Formula & Space group & Case & experiment & Theory & Remark & Computed VBM–CBM gap [eV] \\
\hline
4H-ZnS & P63mc & +1.6% biaxial strain in the (10-10) plane, other dimensions held & unstrained ZnS (4H, P63mc): band gap 3.85 eV & HSE06@PBE & - & 3.24 \\
Ge1 N8 Si5 & Pm & - & - & PBE+D3(BJ) & - & 4.10 \\
O6 Sn1 Sr2 Ti1 & Fm$\bar{3}$m & at 4.5 GPa & - & PBEsol & - & 3.15 \\
Mo1 O6 Te1 & P4/mbm & - & - & HSE06 & - & 1.40 \\
Ge1 Si3 & P3m1 & -1.5% biaxial strain in the (0001) plane & - & HSE06@PBE & - & 0.91 \\
Al1 As6 Ga3 In2 & P1 & - & - & PBE0@PBE & - & 1.53 \\
S4 Sn1 Ti1 & P3m1 & - & - & HSE06 & - & 1.18 \\
Al1 B3 Sb4 & P$\bar{6}$m2 & - & - & LDA+SOC & - & 0.00 \\
In2PAs & Cm & +1.6% biaxial strain in the (001) plane & - & HSE06 & doubtful: the step to a band edge, which was taken from another method's bands, may not hold here & 0.51 \\
Fe1 Ni1 O4 Zn1 & Imma & - & - & PBEsol & - & 0.00 \\
F6 Rb1 Sn1 Tl1 & P3m1 & on the lattice of CsTlSnF6 & - & AM05 & - & 4.55 \\
Mo1 S4 W1 & R3m & +3% uniaxial strain along [11-20] & Mo0.5W0.5S2 (R3m): optical gap 1.87 eV (nanostructure, 1 layer, 295 K, reflectance contrast) & GFN1-xTB (tight binding) & doubtful: it relaxed to a cell whose proportions differ from the given one's by over 8% & 0.73 \\